How well do first-principles methods describe CsReBr4 (Pbca)?

Volume
- experiment: 34.55 Å³/atom (diffraction)
- calculated, r2SCAN+rVV10: 33.76 Å³/atom

Density
- experiment: 5.11 g/cm³ (single crystal, X-ray density, X-ray diffraction)
- calculated, r2SCAN+rVV10: 5.24 g/cm³